Computed values

1. CoPt4Fe3 (I4/mmm, tetragonal): rev-vdW-DF2 (remark: not the ground state; doubtful: the run may have ended in a false, metastable or unconverged electronic or spin state) D(E) averaged from about 0.4 eV below to about 0.4 eV above EF 1.416 states/eV per atom, electron spin polarization in an energy window around EF -11.72 %, max. atomic spin moment ms 2.791 μB
2. sudburyite (PdSb) (P63/mmc, hexagonal): HSE06 computed band gap Eg 0.00 eV [observed: band gap 0 eV (B8_1, a metal, no gap)]
3. Mn2Ru4SiGe (P4/mmm, tetragonal): r2SCAN D(E) averaged from about 0.2 eV below to about 0.2 eV above EF 0.544 states/eV per atom, electron spin polarization in an energy window around EF 90.30 %, Voigt–Reuss–Hill shear modulus 135.0 GPa, aggregate Young's modulus Y (VRH) 342.9 GPa, elastic stiffness c11 439.4 GPa, elastic stiffness c12 132.9 GPa
4. Hf2V3N5 (P-6m2, hexagonal): LDA D(E) averaged from about 0.2 eV below to about 0.2 eV above EF 0.391 states/eV per atom
5. ZnTaNi2 (P4/mmm): AM05 D(E) averaged from about 0.2 eV below to about 0.2 eV above EF 0.592 states/eV per atom, ⟨vF⟩ 4.294 10⁵ m/s
6. defect chalcopyrite HgIn2Te4: HSE06@PBE computed minimum direct energy gap 1.156 eV [observed: band gap 0.86 eV]
7. InGaZnO4 (R3m, rhombohedral), (10-10) in-plane biaxial strain of +1.5%: r2SCAN volume per atom 11.9 Å³/atom
8. Ca2ScBiO6 (Fm-3m, cubic): PBEsol volume per atom 13.6 Å³/atom
9. CdTe (P-3m1, trigonal): TASK electron effective mass m* 0.20 m_e [observed: CdTe (F-43m): electron mass 0.11 m_e (density-of-states)]
10. GdY3Sc4O12 (Pm): SevenNet-0 (machine-learned potential) volume per atom 12.6 Å³/atom
11. Co2C (Pnnm, orthorhombic), uniaxial strain ∥ [001]: -1.6%: SevenNet-l3i5 (machine-learned potential) volume per atom 9.1 Å³/atom [observed: unstrained Co2C (Pnnm): volume 9.38 Å³/atom (diffraction)]
12. V5Cr3 (P4/mmm): r2SCAN (remark: doubtful: two programs disagree under PBEsol) optical reflectivity at a wavelength of 589 nm 57.48 %, n at 589 nm 3.975, imaginary refractive index (589 nm) 3.555, n at 193 nm 0.590, imaginary refractive index (193 nm) 2.425
13. Sc2AlSb (Cmcm, orthorhombic): MACE-MPA-0 (machine-learned potential) lowest ω_opt(Γ) (< 0 if imaginary) 55.19 cm⁻¹
14. In3AlGaPAs4 (C2): PBEsol computed minimum direct energy gap 0.241 eV
15. Hf3Al (Pm-3n, cubic): SG4 (remark: without LO-TO splitting) highest-frequency Γ mode without LO–TO splitting 251 cm⁻¹
16. Sr2Ca2P2Se (I4/mmm, tetragonal), 1 GPa: PBEsol0 computed minimum direct energy gap 1.795 eV
17. InNbO4 (P2/c), +1.5% uniaxial strain along [010]: PBEsol (remark: doubtful) directionally averaged hole effective mass (harmonic mean) 1.999 m_e
18. La3Y2ScO9 (P3m1, trigonal): r2SCAN (remark: doubtful) electron effective mass m* 1.74 m_e
19. CoPdSi2 (P21, monoclinic): LAK (remark: doubtful: it includes the strain energy of another functional's geometry) enthalpy of formation -0.10 eV per atom
20. Tl2PdF3Br (Amm2, orthorhombic): r2SCAN (remark: doubtful) directionally averaged hole effective mass (harmonic mean) 2.346 m_e
21. CrIrGa (P3m1, trigonal): r²SCAN+SOC D(E) averaged from about 0.2 eV below to about 0.2 eV above EF 0.563 states/eV per atom, max. atomic spin moment ms 3.399 μB, magnitude of the largest atomic orbital magnetic moment 0.061 μB
22. ScNiCr2O6 (R3, rhombohedral): MACE-MPA-0 (machine-learned potential) (remark: not the ground state) Voigt–Reuss–Hill shear modulus 88.94 GPa, aggregate Young's modulus Y (VRH) 231.6 GPa, elastic stiffness c11 319.2 GPa, elastic stiffness c12 152.3 GPa, elastic stiffness c13 130.3 GPa, elastic stiffness c33 295.0 GPa
23. PbSn2Mg2Te5 (I4mm), +3% uniaxial strain along [110]: PBEsol energy difference ΔE with respect to the unstrained lattice 8.435 meV atom⁻¹, uniaxial tensile stress (negative in compression) 2.857 GPa
24. VTaSi (I4/mmm): GAM volume per atom 15.0 Å³/atom